Computed values

According to DFT (LDA), a sheet of HgGeSe2 (remark: doubtful) has an electron affinity χ of 5.59 eV. At the GFN1-xTB (tight binding) level, WMo2S6 (P3m1, #156) (remark: doubtful: it relaxed to a cell whose proportions differ from the given one's by over 8%) shows a volume per atom of 17.3 Å3/atom. According to DFT-r2SCAN, ZnWO3 (C2/m) has a volume per atom of 11.3 Å3/atom. At the DFT (LDA) level, InBN2 (P-4m2) shows a minimum optical phonon frequency ω_min at the Γ point (imaginary modes negative) of 253.4 1/cm. According to DFT-PBEsol, HfTa2TiO8 (Pm) (at 8 GPa) has a magnetic moment per atom of 0.04 μB/atom. According to DFT-r2SCAN, YLuTa2O8 (C2, #5) (-1.2% (001) biaxial strain) has a first-shell Y bond distance (max.) of 2.427 Å and an out-of-plane strain ε_⊥ for the (001) orientation of 1.047 %. According to DFT-PBE, YScNb2O8 (P1, #1) (uniaxial strain ∥ [010]: -1%) has a first-shell Y bond distance (max.) of 2.379 Å and a mean transverse normal strain of 0.260 %. At the DFT-PBE level, CoNiSi4 (R-3m, #166) (uniaxial strain ∥ [0001]: -2.4%) shows a density of states within about 0.4 eV of the Fermi energy of 0.218 states/eV per atom, a strain energy per atom of 6.636 meV per atom and a uniaxial tensile stress (negative in compression) of -6.762 GPa. According to DFT-PBEsol, Mn3Ni3AsP2 (P-6, #174) (+2.4% (0001) biaxial strain) has a magnetic moment per atom of 0.77 μB/atom. At the DFT-PBE level, CuPt-ordered In0.5Al0.5P (R3m, #160) (-4.5% equibiaxial strain in (0001), other strain components zero) shows a static dielectric constant of 11.3. According to PET-OMat-S (machine-learned potential), Mn3FeNi4 (P4/mmm) has a volume per atom of 12.0 Å3/atom. According to RPBE, Cs3KAg2Sb2 (Pm, #6) (remark: doubtful: it includes the strain energy of another functional's geometry) has a formation energy from the elements of -0.38 eV/atom. At the PET-OMat-S (machine-learned potential) level, CoAu2Ag (C2/m, #12) shows a formation energy from the elements of 0.21 eV/atom. At the LDA (VWN) level, a nanosheet of gallium(II) sulfide shows a calculated VBM–CBM gap of 2.14 eV. When unstrained CdS (P63mc) is measured, the bulk modulus is 59 GPa. At the SevenNet-l3i5 (machine-learned potential) level, CdS (P63mc) (on the lattice of CdSe) shows a bulk modulus of 28 GPa. According to DFT-PBEsol, kesterite CZTSe (-2.25% (001) biaxial strain) has a strain energy per atom of 5.551 meV per atom. According to DFT-r2SCAN, Nb2Cu (P4/mmm, #123) (remark: doubtful: it includes the strain energy of another functional's geometry) has a formation energy from the elements of 0.64 eV/atom. Experiment gives FeP (Pnma) an ordered moment of 0.4 μB (orthorhombic MnP-type, for Fe, neutron powder diffraction). At the DFT-PBEsol level, MnP-type iron monophosphide shows a density of states within about 0.4 eV of the Fermi energy of 0.460 states/eV per atom and a largest single-site spin moment (m_max) of 0.580 μB. According to DFT-PBE, Hg3Bi2 (P-3m1, #164) has a formation energy from the elements of 0.12 eV/atom. At the PBE0@PBE level, MgCdSnGeO6 (R3, #146) (+1.5% (0001) biaxial strain) shows a calculated minimum vertical band gap of 3.838 eV. According to DFT (LDA), CsCl-type CoTi (remark: doubtful) has a volume per atom of 12.2 Å3/atom. At the PET-OMat-S (machine-learned potential) level, ordered NiGe0.25Si0.75 (R3, #146) shows a volume per atom of 11.9 Å3/atom. At the DFT-r2SCAN level, CrAl3O6 (R3, #146) shows a largest single-site spin moment (m_max) of 2.865 μB. At the DFT-PBE level, iron (Fm-3m, #225) (remark: doubtful) shows a density of states within about 0.2 eV of the Fermi energy of 1.610 states/eV per atom and a ⟨v_F⟩ of 3.766 10⁵ m/s.